First-principles data

According to rev-vdW-DF2, B2 HfCo (Pm-3m) has a mean atomic volume of 15.2 Å³/atom. In the lab, HfCo (Pm-3m) shows a volume of 15.84 Å³/atom (diffraction). At the GGA-PBE level, K5Sr2Sb3 (I4/mmm, No. 139) shows a mean atomic volume of 42.5 Å³/atom. According to PET-OMAD-S (machine-learned potential), Ti4CN3 (P4/mmm, No. 123) (uniaxial strain ∥ [001]: -1%) has a mean atomic volume of 9.4 Å³/atom. According to GGA-PBEsol, tetragonal SrHfO3 (I4/mcm, No. 140) (external pressure of 2.5 GPa) has a mean atomic volume of 13.2 Å³/atom. At the r²SCAN level, ordered Sn0.25Si0.75O2 (Cmmm, No. 65) shows a mean atomic volume of 8.8 Å³/atom. According to PBE+D3(BJ), TaSn2S3Se3 (P3m1, No. 156) (external pressure of 0.5 GPa) has a mean atomic volume of 22.2 Å³/atom. According to GGA-PBE, TaPbSe2 (P-6m2, No. 187) has a mean atomic volume of 24.9 Å³/atom. In experiments on it, the volume is 23.96 Å³/atom (diffraction). At the r²SCAN level, PbVO3 (P4mm, No. 99) ((001) biaxial strain, ε = +0.75%) shows a mean atomic volume of 13.6 Å³/atom. Experimentally, unstrained PbVO3 (P4mm) has a volume of 13.45 Å³/atom (90 K, diffraction). According to GGA-PBEsol, K5AgSe3 (P-62m) (+1.5% biaxial strain in the (0001) plane) has a mean atomic volume of 36.8 Å³/atom. At the GGA-PBE level, Ge2ZrTiO6 (P4/mmm, No. 123) (external pressure of 8 GPa) shows a mean atomic volume of 12.4 Å³/atom. At the GGA-PBEsol level, BaCaHf2O6 (P4/mmm, No. 123) shows a mean atomic volume of 14.0 Å³/atom. According to PBE+U, CuFe3O2F6 (P21/c) has a mean atomic volume of 11.9 Å³/atom. According to GFN1-xTB (tight binding), 2H-InAs ((11-20) biaxial strain, ε = -0.5%) has a mean atomic volume of 28.0 Å³/atom. Measurements on unstrained InAs (F-43m) find a volume of 27.79 Å³/atom (diffraction). At the GGA-PBE level, hexagonal Li3P (P63/mmc, No. 194) shows a mean atomic volume of 14.8 Å³/atom. Experiment gives Li3P (P63/mmc) a volume of 14.63 Å³/atom (167 K, diffraction). At the RPBE level, RbSe4I (F-43m) shows a mean atomic volume of 54.4 Å³/atom. According to PET-OMat-S (machine-learned potential), AuAg3In3Ga (Amm2, No. 38) ((010) biaxial strain, ε = -2%) has a mean atomic volume of 20.2 Å³/atom.